Simulation summary

At the MACE-MPA-0 (machine-learned potential) level, MgRuAs in #129 (remark: without LO-TO splitting) shows a highest phonon wavenumber at q = 0 (without LO–TO splitting) of 261 cm-1.

According to DFT-r2SCAN, V2S3 (divanadium trisulfide) in #167 (at 2 GPa) (remark: without LO-TO splitting) has a highest phonon wavenumber at q = 0 (without LO–TO splitting) of 439 cm-1.

At the DFT-PBEsol level, YZrZn2 in #123 (remark: without LO-TO splitting) shows a highest phonon wavenumber at q = 0 (without LO–TO splitting) of 175 cm-1.

According to N12, Ge2Sn4Se5Te in #156 (-1.5% biaxial strain parallel to (11-20)) (remark: without LO-TO splitting) has a highest phonon wavenumber at q = 0 (without LO–TO splitting) of 174 cm-1.

According to DFT-PBEsol, zinc aluminate spinel in #227 (-2.25% uniaxial deformation along [110], cell otherwise fixed) (remark: without LO-TO splitting) has a highest phonon wavenumber at q = 0 (without LO–TO splitting) of 773 cm-1. Experiment gives unstrained ZnAl2O4 (Fd-3m) a highest zone-centre phonon of 758 cm⁻¹ (single crystal, Raman).

At the DFT-HSE06 level, HgIn2Se2Te2 in #5 (remark: without LO-TO splitting) shows a highest phonon wavenumber at q = 0 (without LO–TO splitting) of 202 cm-1.

At the PET-OMAD-S+D3(BJ) (machine-learned potential) level, Au2HgCl2Br2 in #5 (remark: without LO-TO splitting) shows a highest phonon wavenumber at q = 0 (without LO–TO splitting) of 316 cm-1.

At the MACE-MPA-0 (machine-learned potential) level, HfTe in I41md (remark: without LO-TO splitting) shows a highest phonon wavenumber at q = 0 (without LO–TO splitting) of 161 cm-1.

According to DFT-r2SCAN, ordered Hf0.5Ti0.5Au in #99 (at 7.5 GPa) (remark: without LO-TO splitting) has a highest phonon wavenumber at q = 0 (without LO–TO splitting) of 272 cm-1.

At the PET-OMat-S+D3(BJ) (machine-learned potential) level, HfSnS4 in #156 (remark: without LO-TO splitting) shows a highest phonon wavenumber at q = 0 (without LO–TO splitting) of 357 cm-1.

According to rev-vdW-DF2, L12 Pt3Ge in Pm-3m (remark: without LO-TO splitting) has a highest phonon wavenumber at q = 0 (without LO–TO splitting) of 174 cm-1.

At the DFT-HSE06 level, Hf5ZrO3 in #157 (remark: without LO-TO splitting) shows a highest phonon wavenumber at q = 0 (without LO–TO splitting) of 422 cm-1.